InCo3Ti2 (P-3m1) / DFT-r2SCAN / formation energy -0.32 eV per atom
Mn2Ca3O7 (Cmc2_1) / r2SCAN+U / mean Bader charge (Ca) 1.59 e / mean Bader charge (Mn) 2.01 e / mean Bader charge (O) -1.26 e
GaTa2B (P6_3/mmc) / DFT-r2SCAN / wavelength (dip in reflectance) 440 nm / reflectance (dip in reflectance) 43 %
Al4Pt4Sr3 (Cmcm) / DFT-r2SCAN / colour CIELAB (L*) 83 / colour CIELAB (a*) -6 / colour CIELAB (b*) 11 / colour CIELAB (C*) 13
Ca3P2S8 (P-3m1) / DFT-r2SCAN / electron mass (in the ab plane) 0.40 m_e / electron mass (along c) 3.8 m_e
Rb2MgHg2Se4 (C2/m) / r2SCAN+rVV10 / formation energy -0.92 eV per atom
Zn2AuGd (Cmcm) / DFT-r2SCAN / net magnetic moment 1.91 μB per atom
InTi3 (Pm-3m) / DFT-r2SCAN / site moments (Ti) 1.25 μB / site moments (In) -0.07 μB
Al4ZnPd3Y2 (P-4m2) / DFT-r2SCAN / formation energy -0.79 eV per atom
BiSnBa2As (P2_1/m) / r2SCAN+rVV10 / field gradient Vzz (Sn) -13.5 ×10²¹ V/m² / field gradient's asymmetry (Sn) 0.52 / field gradient Vzz (Bi) -61.2 ×10²¹ V/m² / field gradient's asymmetry (Bi) 0.54 / quadrupole coupling size (Bi) 624 MHz / highest NQR line (Bi) 101 MHz
In2ZnIr (P6_3/mmc) / DFT-r2SCAN / states at the Fermi level 0.21 per eV per atom
AlCoBi2O6 (R3) / r2SCAN+U / mean Bader basin volume (Bi) 16.3 Å³ / mean Bader basin volume (Al) 3.2 Å³ / mean Bader basin volume (Co) 7.2 Å³ / mean Bader basin volume (O) 11.3 Å³
jadarite (LiNaHSiB3O8) / DFT-r2SCAN / volume 9.8 Å³ per atom [experimental value: volume 9.90 Å³/atom (298 K, diffraction)]
In3PdMg (P2_1/c) / DFT-r2SCAN / field gradient Vzz (Mg) -1.32 ×10²¹ V/m² / field gradient's asymmetry (Mg) 0.86 / quadrupole coupling size (Mg) 6.37 MHz / highest NQR line (Mg) 1.72 MHz / field gradient Vzz (Pd) 1.77 ×10²¹ V/m² / field gradient's asymmetry (Pd) 0.63
Ca4InBi (P4/mmm) / DFT-r2SCAN / absorption of a small sphere in water (400 to 700 nm) 15 μm²/μm³ / absorption of a small sphere in water (700 to 1350 nm) 4.3 μm²/μm³
La2AgAu3 (Imm2) / DFT-r2SCAN / formation energy -0.71 eV per atom
Ni3Mg (R-3m) / DFT-r2SCAN / nearest neighbours (Ni–Ni) 2.35 Å / nearest neighbours (Mg–Ni) 2.73 Å
RbTlGe2Br6 (C2/c) / r2SCAN+rVV10 / mean Bader basin volume (Rb) 28.3 Å³ / mean Bader basin volume (Tl) 31.9 Å³ / mean Bader basin volume (Ge) 24.2 Å³ / mean Bader basin volume (Br) 37.8 Å³
FeBa2Cl6 (P2_1/c) / r2SCAN+U+rVV10 / electron density of states mass 20 m_e / effective density of conduction states at 300 K 2.3e+21 per cm³ / distance to the next conduction band of its spin 0.16 eV / hole mass 27 m_e / hole density of states mass 12 m_e / effective density of valence states at 300 K 1e+21 per cm³
TiFe2O5 (C2/c) / r2SCAN+U / distance to the next valence band of its spin 0.00 eV
ScRb3Cl6 (Fm-3m) / r2SCAN+rVV10 / mean electron effective mass 3.30 electron masses
SnLaF7 (P2_1/c) / DFT-r2SCAN / mean Bader basin volume (La) 17.8 Å³ / mean Bader basin volume (Sn) 9.2 Å³ / mean Bader basin volume (F) 16.1 Å³
Ni4YLa (F-43m) / DFT-r2SCAN / electrons per atom (filled shells, La 5d) 2.8 / band centre from the Fermi level (filled shells, La 5d) -2.69 eV / electrons per atom (filled shells, La 4f) 0.3 / band centre from the Fermi level (filled shells, La 4f) -1.87 eV / electrons per atom (filled shells, Y 4d) 2.2 / band centre from the Fermi level (filled shells, Y 4d) -2.75 eV
Rh2ScGe (I4/mmm) / DFT-r2SCAN / unscreened plasma energy of free electrons 4.98 eV / least unscreened plasma energy over polarisations 2.33 eV / lowest plasmon 14.33 eV / sunlight absorbed by an opaque piece 46 % / daylight through a 10 nm film 25 % / width of hyperbolic range 0.36 eV
BeTlCl3 (C2/m) / r2SCAN shifted to the HSE06 gap with spin–orbit coupling / refractive index at long wavelengths 1.90 / electronic permittivity 3.63 / refractive index at 589 nm 1.95 / birefringence at long wavelengths 0.028 / birefringence at 589 nm 0.030 / Abbe number 29
double perovskite WCaSr2O6 (P2_1/c) / r2SCAN shifted to the HSE06 gap / refractive index at 589 nm (at 10° from c) 2.04 / refractive index at 589 nm (along b) 2.05 / refractive index at 589 nm (nearly perpendicular to the bc plane) 2.06
UPbS3 (Pnma) / r2SCAN+rVV10 / calculated whole band gap of the insulating spin 2.45 eV
C10H18N2O8Zn (P2_1/c) / r2SCAN+rVV10 / energy above hull 180 meV/atom / cohesive energy 4.47 eV/atom / density 1.70 g/cm³
LaRaLiTeO6 (F-43m) / r2SCAN shifted to the HSE06 gap / onset of direct absorption at 10 per μm 5.33 eV / direct absorption at 589 nm 0.00 per μm / efficiency of an ideal solar cell 0.5 μm thick by direct absorption 0.0 %
GaFe2Ca (Pmma) / DFT-r2SCAN / volume 17.9 Å³ per atom
K7O2Cl3 (I4/mmm) / DFT-HSE06 / calculated least direct gap 2.22 eV / calculated band gap with spin-orbit coupling 2.22 eV
Y4PtTe3 (Cmmm) / r2SCAN+rVV10 / elastic constant (C44) 21.6 GPa / elastic constant (C55) 57.6 GPa / elastic constant (C66) 26.4 GPa